When tetragonal HfO2 (space group P42/nmc, no. 137) (-2% uniaxial strain along [001]) is calculated with GGA-PBEsol (remark: without LO-TO splitting), the top zone-centre optical mode is 685 cm-1. In experiments on unstrained HfO2 (P21/c), the highest zone-centre phonon is 773 cm⁻¹ (Raman scattering).
We ran PET-MAD-S 1.6 (machine-learned potential) on rhombohedral K6NbPSe8 (space group R3, no. 146) (remark: without LO-TO splitting) and found that its top zone-centre optical mode is 414 cm-1.
When trigonal GeSi5 (space group P3m1, no. 156) is calculated with LDA (remark: without LO-TO splitting), the top zone-centre optical mode is 503 cm-1.
When cubic CoSiV (space group F-43m, no. 216) is calculated with LDA (remark: without LO-TO splitting), the top zone-centre optical mode is 384 cm-1.
When rhombohedral GeSi3 (space group R3m, no. 160) (-1.2% biaxial strain in the (0001) plane) is calculated with GFN1-xTB (tight binding) (remark: without LO-TO splitting), the top zone-centre optical mode is 461 cm-1. In experiments on Si0.75Ge0.25 (diamond-type random alloy, Fd-3m), the highest zone-centre phonon is 502 cm⁻¹ (film, 300 K, Raman scattering).
When hexagonal B2Ta (space group P63/mmc, no. 194) is calculated with r2SCAN+rVV10 (remark: without LO-TO splitting), the top zone-centre optical mode is 894 cm-1.
When gamma-CuI (space group F-43m) is calculated with GGA-PBE (remark: without LO-TO splitting), the top zone-centre optical mode is 127 cm-1. As measured, it has a highest zone-centre phonon of 133.3 cm⁻¹ (zinc blende (gamma), single crystal, 10 K, first-order Raman scattering).
When zinc-blende BiGa (-1% biaxial strain in the (110) plane) is calculated with GGA-PBE (remark: without LO-TO splitting), the top zone-centre optical mode is 174 cm-1.
We ran GGA-PBE on tetragonal AsB2Sb (space group P-4m2, no. 115) (-2% biaxial strain in the (001) plane) (remark: without LO-TO splitting) and found that its top zone-centre optical mode is 681 cm-1.
When tetragonal GeSe2 (space group I-42d, no. 122) (+4.5% uniaxial strain along [001], other dimensions held) is calculated with GGA-PBEsol (remark: without LO-TO splitting), the top zone-centre optical mode is 275 cm-1.
When monoclinic MgTe6Zn5 (space group Cm, no. 8) is calculated with MACE-MPA-0 (machine-learned potential) (remark: without LO-TO splitting), the top zone-centre optical mode is 254 cm-1.
We ran GGA-PBEsol on lithium niobate-type MgO3Ti (remark: without LO-TO splitting) and found that its top zone-centre optical mode is 781 cm-1. Measurements on MgO3Ti (R-3) find a highest zone-centre phonon of 714 cm⁻¹ (powder, 293 K, Raman spectroscopy).
We ran r²SCAN on GaAlNP (space group R3m) (at 10 GPa) (remark: without LO-TO splitting) and found that its top zone-centre optical mode is 600 cm-1.
When rhombohedral F4GaLi (space group R-3m, no. 166) is calculated with PET-MAD-S 1.6+D3(BJ) (machine-learned potential) (remark: without LO-TO splitting), the top zone-centre optical mode is 593 cm-1.
When orthorhombic C4Mg3Ni (space group Immm, no. 71) is calculated with PET-OMat-S (machine-learned potential) (remark: without LO-TO splitting), the top zone-centre optical mode is 1408 cm-1.
When wurtzite SeZn (+2% biaxial strain in the (0001) plane, other dimensions held) is calculated with GGA-PBE (remark: without LO-TO splitting), the top zone-centre optical mode is 195 cm-1. Experimentally, unstrained SeZn (zinc blende, F-43m) has a highest zone-centre phonon of 205 cm⁻¹ (powder, 300 K, Raman scattering).
We ran LDA on hexagonal Al2SSe (space group P-6m2, no. 187) (remark: without LO-TO splitting) and found that its top zone-centre optical mode is 487 cm-1.
We ran WC on zinc-blende ZnS (space group F-43m) (+2% biaxial strain in the (111) plane) (remark: without LO-TO splitting) and found that its top zone-centre optical mode is 277 cm-1. Experimentally, unstrained ZnS (F-43m) has a highest zone-centre phonon of 278 cm⁻¹ (at 16 K, by Raman scattering).
We ran EAM (force field) on orthorhombic MoTa (space group Cmmm, no. 65) (+2.4% shear strain between [100] and [010]) (remark: without LO-TO splitting) and found that its top zone-centre optical mode is 224 cm-1.
When monoclinic F10Fe2MgZn (space group C2, no. 5) is calculated with SevenNet-0 (machine-learned potential) (remark: not the ground state; without LO-TO splitting), the top zone-centre optical mode is 588 cm-1.
We ran GGA-PBE on hexagonal RhRu3 (space group P-6m2, no. 187) (-1% biaxial strain in the (0001) plane) (remark: without LO-TO splitting) and found that its top zone-centre optical mode is 255 cm-1.
When tetragonal Na2O5Si2 (space group P4/mmm, no. 123) is calculated with SevenNet-l3i5 (machine-learned potential) (remark: without LO-TO splitting), the top zone-centre optical mode is 936 cm-1.
We ran GGA-PBEsol on tetragonal Au6CdLi (space group P4/mmm, no. 123) (remark: without LO-TO splitting) and found that its top zone-centre optical mode is 324 cm-1.
We ran GGA-PBEsol on zinc-blende BeSe (space group F-43m) (-2.4% uniaxial strain along [111]) (remark: without LO-TO splitting) and found that its top zone-centre optical mode is 533 cm-1. As measured, BeSe (F-43m) has a highest zone-centre phonon of 501 cm⁻¹ (film, Raman scattering).